First-principles data

| Compound | Symmetry | Case | Method | Cell volume per atom [Å3/atom] | experiment |
|---|---|---|---|---|---|
| Ni2AgAl4 | #160 | - | DFT-PBEsol | 14.1 | - |
| Cu4Al5 | #2 | - | DFT-HSE06 | 14.0 | - |
| CrPtNi6 | #123 | - | PET-OMat-S (machine-learned potential) | 11.5 | - |
| Cr4SbP7 | P1 | - | DFT-r2SCAN | 13.5 | - |
| RhCoRu2Ni2 | #8 | - | DFT-PBEsol | 12.0 | - |
| CdSe | P42/mnm | +3% biaxial strain in the (100) plane | Stillinger-Weber (force field) | 31.0 | unstrained CdSe (P63mc): volume 28.05 Å³/atom (diffraction) |
| AsCl3 | #148 | P = 1.5 GPa | rev-vdW-DF2 | 25.0 | - |
| Cd5CuO6 | #157 | - | DFT-PBEsol | 15.2 | - |
| Nb6AlAu | #200 | - | DFT-PBEsol | 17.2 | - |
| S | P42/mnm | at 4 GPa | vdW-DF-C09 | 19.2 | S (Fddd) at ambient pressure: volume 25.52 Å³/atom (diffraction) |
| TiSOCl6 | #2 | (001) biaxial strain, ε = -2% | PET-OMAD-S+D3(BJ) (machine-learned potential) | 22.1 | - |
| C8H6BrN3O2 | #2 | (001) biaxial strain, ε = -1.2% | r2SCAN+rVV10 | 10.4 | unstrained C8H6BrN3O2 (P-1): volume 11.27 Å³/atom (298 K, diffraction) |
| Fe3Si2 | R-3m | -2.25% biaxial strain in the (0001) plane | PET-OMat-S (machine-learned potential) | 12.1 | - |
| Ta2WB6 | #166 | - | MS-PBEl | 9.0 | - |
| Y2Pt2In | #127 | - | DFT-PBEsol | 21.4 | - |
| ordered ZrTe0.75Se1.25 | #6 | - | DFT-PBEsol | 26.5 | - |
| Rh2CoBi | #139 | - | WC | 15.3 | - |
| Ti3Mo4 | I4/mmm | at 5 GPa | EAM (force field) | 15.9 | - |
| La2Ag3Ni | #25 | - | r2SCAN+rVV10 | 23.0 | - |
| ordered Al0.25Ga0.75Te0.25Se0.25S0.5 | #1 | ordered, space group P1, 50% unlike pairs | r2SCAN+D3(BJ) | 24.5 | - |
| HfZr2S3Se3 | #146 | - | r2SCAN+D3(BJ) | 23.9 | - |
| ReZrSe4 | #65 | - | DFT-r2SCAN | 24.0 | - |
| Nb2Mo2CN3 | #156 | -2.4% [0001] uniaxial strain | MACE-MPA-0 (machine-learned potential) | 10.6 | - |
| ordered ZnS0.125Se0.875 | #156 | - | DFT-HSE06 | 22.7 | - |